DFT results

K2P3 (Fddd), neutral potassium vacancy (VK) (8-fold site), 40-atom cell by GGA-PBEsol (remark: doubtful: the moment doesn't fit the electron count, so bands are partly filled on this k-mesh) -> total magnetic moment per cell 0.692 μ_B, maximum spin magnetic moment on a single atom 0.042 μ_B
In3AlSb4 (Pm), neutral Al vacancy, 32-atom cell, from the pure elements by DFT-LDA (remark: doubtful: it includes the strain energy of another functional's geometry) -> defect formation energy 2.58 eV
Hf3TiSe8 (P2/m) by r2SCAN+D3(BJ) -> electronic DOS in a window of about ±0.4 eV centered on the Fermi energy 0.104 states/eV per atom
BaMgBiH (P3m1), neutral hydrogen vacancy (VH), 32-atom cell, from the pure elements by r²SCAN -> defect formation energy 1.04 eV
MgYCu4 (F-43m), platinum replacing copper (PtCu), 1 in 16 by r²SCAN -> electronic DOS in a window of about ±0.4 eV centered on the Fermi energy 0.458 states/eV per atom
Cs2GeCl5Br (100) surface (I4mm), 3.7 Å film by r2SCAN+SOC (remark: doubtful: it includes the strain energy of another functional's geometry) -> γ_surf 0.14 J/m^2
CdIn2O4 (cadmium indate) (I41/amd), hydrogen replacing oxygen (HO), 1 in 16 by r²SCAN -> cell length a 6.547 Å, cell parameter along the c axis 9.279 Å, average bond length at the dopant site (4 nearest neighbors) 2.316 Å, volume change per atom 1.319 %
Rh7Ni (Fm-3m), zinc replacing nickel (ZnNi), 1 in 4 by r²SCAN -> electronic DOS in a window of about ±0.4 eV centered on the Fermi energy 1.161 states/eV per atom, DOS spin polarization near E_F -10.40 %, total magnetic moment per cell 10.09 μ_B, maximum spin magnetic moment on a single atom 1.164 μ_B
HfO2 (hafnium dioxide) (Pmn21), (100) surface, 8.5 Å film by r²SCAN -> γ_surf 2.02 J/m^2
Co2AuSi4 (R-3m) by HISS -> electronic DOS in a window of about ±0.4 eV centered on the Fermi energy 0.296 states/eV per atom
NiSnO3 (nickel stannate) (R-3), (0001) surface, 9.2 Å film by HSE -> electron affinity (EA) 4.27 eV
SrNb2V2O11 (Cm), zirconium replacing vanadium (Zr_V) (site 1 of 2), 1 in 4 by GGA-PBEsol -> calculated max. energy gap near E_F 2.434 eV, calculated HOMO-LUMO gap 0.029 eV; vs experimental value: undoped SrNb2V2O11 (Cm): band gap 2.01 eV (powder, UV-vis diffuse reflectance)
Ta2W3C5 (P-6m2), neutral Ta vacancy, 40-atom cell by r²SCAN -> electronic DOS in a window of about ±0.4 eV centered on the Fermi energy 0.344 states/eV per atom
MgFeAlO4 (Imma), neutral iron antisite on the magnesium site (FeMg), 28-atom cell by r²SCAN -> mean radial displacement of the defect's first coordination shell (positive outward) -0.009 Å, maximum host-atom displacement Δr_max 0.038 Å
Hg2MgO3 (Cmc21) by MS0 (remark: doubtful: it includes the strain energy of another functional's geometry) -> E_form -1.07 eV/atom
SrSn4 (C2/c), lead replacing tin (PbSn) (11-fold site), 1 in 24 by HISS -> electronic DOS in a window of about ±0.4 eV centered on the Fermi energy 0.393 states/eV per atom
PdFe2Cu2Ni2 (P-1) by BEEF-vdW -> calculated energy band gap 0.00 eV
ilmenite nickel titanium oxide (R-3) by MGGAC (remark: not the ground state) -> maximum spin magnetic moment on a single atom 1.681 μ_B; vs experimental value: ordered moment 2.2 μB (trigonal, for Ni, 4.2 K)
LaIrRhAs2 (100) surface (P4/nmm), 8.6 Å film by HISS (remark: doubtful: it includes the strain energy of another functional's geometry) -> γ_surf 1.09 J/m^2
ZrW6B7 (P-1), close pair by r²SCAN (remark: doubtful) -> pair interaction energy (negative = attractive) 0.087 eV
Ta3W2Mo3 (010) surface (Immm), 4.5 Å film by HSE (remark: doubtful: it includes the strain energy of another functional's geometry) -> γ_surf 3.24 J/m^2
Cd2ZnS2Se (R3), neutral zinc vacancy (VZn) (next to 4 S), 48-atom cell, from the pure elements by GGA-PBEsol -> defect formation energy 3.73 eV
CaMg2PBi (P3m1), neutral bismuth vacancy (VBi), 45-atom cell by r²SCAN -> calculated max. energy gap near E_F 1.150 eV, calculated HOMO-LUMO gap 0.000 eV
BaAl2Ge2 (I4/mmm), silicon replacing germanium (SiGe), 1 in 10 by optB88-vdW (remark: doubtful: it includes the strain energy of another functional's geometry) -> ΔE_sub 0.30 eV